DFT results

| crystal | space group | system | method | remark | result | expt. |
|---|---|---|---|---|---|---|
| Fe6Zn2CSe | P4/mmm | - | DFT-PBEsol | - | magnetization M 1.15 μ_B/atom | - |
| ScAl3O6 | Cm | - | DFT-PBE | - | theoretical minimum direct band gap 4.356 eV | - |
| Mg3GeO4 | Cmmm | - | DFT-r2SCAN | - | volume per atom 10.4 A^3/atom | - |
| ZrN (zirconium nitride) | P63/mmc | - | MACE-MPA-0 (machine-learned potential) | - | G_VRH 137.0 GPa; VRH Young's modulus 342.1 GPa; elastic stiffness constant C11 428.7 GPa; elastic stiffness constant C12 112.2 GPa; elastic stiffness constant C13 121.4 GPa; elastic stiffness constant C33 474.0 GPa | ZrN (NaCl type, Fm-3m): shear modulus = 159 GPa; ZrN (fcc, Fm-3m): Young's modulus = 510 GPa |
| La2ZnTiO6 (lanthanum zinc titanate) | Fm-3m | - | DFT-r2SCAN | doubtful | harmonic average of the effective mass of holes over crystal directions 0.771 m_e | - |
| Na3VP2Cl2 | Fmm2 | - | DFT-PBE | - | volume per atom 28.8 A^3/atom | - |
| α-Ti | P63/mmc | - | EAM (force field) | - | volume per atom 17.9 A^3/atom | volume = 17.66 Å³/atom (diffraction) |
| Bi2SbTe2S | P-3m1 | - | DFT-PBE | - | volume per atom 30.1 A^3/atom | - |
| CoAl (cobalt aluminide) | P63/mmc | lattice fixed to that of CoCu | LAK | - | average DOS within approximately ±0.2 eV of the Fermi level 0.983 states/eV per atom; average v_F 3.093 10⁵ m/s; spin polarisation in the vicinity of the Fermi level -68.28 %; largest on-site spin moment 1.526 Bohr magnetons | - |
| Pb5SnS3Se3 | Cm | - | DFT-PBE | - | enthalpy of formation -0.54 eV atom⁻¹ | - |
| NaLiTa2O6 | Fm-3m | - | DFT-PBEsol | doubtful | effective mass of electrons 0.39 m_e | - |
| Sc2InN3 | P-3m1 | - | PET-MAD-S 1.6 (machine-learned potential) | without LO-TO splitting | highest Γ-point phonon frequency 652 1/cm | - |
| ReSnS2Te2 | Imm2 | - | DFT-PBEsol | - | volume per atom 27.3 A^3/atom | - |
| TiPtNi2Si4 | Pm | uniaxial strain ∥ [001]: +1.5% | DFT-PBEsol | - | volume per atom 13.4 A^3/atom | - |
| Hf2Ta3C5 | C2/m | -2% uniaxial strain along [010] | PET-MAD-S 1.6 (machine-learned potential) | - | volume per atom 11.4 A^3/atom | - |
| HfTiSn2O8 | P3m1 | uniaxial strain ∥ [0001]: +1% | DFT-PBEsol | - | harmonic average of the effective mass of holes over crystal directions 2.969 m_e; E_strained − E_unstrained 0.480 meV per atom; uniaxial stress (+ tensile, − compressive) 0.548 GPa | - |
| delafossite InCuO2 | R-3m | at 1.5 GPa | DFT-r2SCAN | doubtful | harmonic average of the effective mass of holes over crystal directions 3.178 m_e | - |
| CuZr | Pm-3m | +1.6% uniaxial strain along [110] | DFT-r2SCAN | - | theoretical electronic band gap 0.00 eV | - |
| MgCr6Al2GaAs3 | P-6m2 | (0001) plane strained biaxially by -0.5% | PET-OMAD-S (machine-learned potential) | - | E_strained − E_unstrained 0.787 meV per atom; mean biaxial stress (tension positive) -1.859 GPa | - |
| R8 silicon | R-3 | - | EDIP (force field) | doubtful: it relaxed to a cell whose proportions differ from the given one's by over 8% | bulk modulus 101 GPa | bulk modulus = 108 GPa (Si-XII (r8), pressure derivative fixed at 5, compression) |
| Al6P5N | P31m | - | GFN1-xTB (tight binding) | - | lowest q = 0 optical phonon frequency ν_opt (minus sign if imaginary) 97.90 1/cm | - |
| FeCoB | Ima2 | +1.5% biaxial strain in the (001) plane | DFT-PBEsol | - | cell parameter a 4.211 Å; b-axis lattice constant 5.050 Å; cell parameter along the c axis 4.908 Å; ρ 7.991 g/cm^3; average nearest-neighbour interatomic distance 2.114 Å; smallest first-neighbour distance of iron 2.130 Å | - |
| ZrTa3Si4 | Pmm2 | - | DFT-PBE | doubtful: it includes the strain energy of another functional's geometry | enthalpy of formation -0.30 eV atom⁻¹ | - |
| Ge5Si3 | P3m1 | +1% uniaxial strain along [11-20], other dimensions held | GFN1-xTB (tight binding) | - | theoretical minimum direct band gap 0.653 eV | - |
| 3C-silicon carbide | - | (001) plane strained biaxially by +1.5% | DFT-PBEsol | - | static k value 10.5 | unstrained SiC (3C, F-43m): static permittivity = 9.7 (300 K) |
| SnWSeTe3 | P3m1 | - | DFT (LDA) | - | average DOS within approximately ±0.2 eV of the Fermi level 0.348 states/eV per atom | - |
| MnS (manganese(II) sulfide) | I-4m2 | (001) plane strained biaxially by -1.5% | DFT-PBE | - | ε_zz (z normal to the (001) plane) 2.059 % | - |
| ordered CdTe0.25S0.75 | P-43m | - | DFT-r2SCAN | - | theoretical minimum direct band gap 1.121 eV | - |
| rhombohedral LaFeO3 | R-3c | spins alternating (0001) planes | DFT-PBE | - | theoretical electronic band gap 0.72 eV | - |
| NaLaHf2O6 | P4/mmm | at 12 GPa | DFT-PBE | - | volume per atom 13.0 A^3/atom | - |
| HfSSe | P3m1 | uniaxial strain ∥ [0001]: +4.5% | PBE+D3(BJ) | - | lowest q = 0 optical phonon frequency ν_opt (minus sign if imaginary) 105.0 1/cm | - |
| ordered Sr0.5Ca0.5O | R-3m | P = 2 GPa | DFT-PBE | - | lowest q = 0 optical phonon frequency ν_opt (minus sign if imaginary) 135.3 1/cm | - |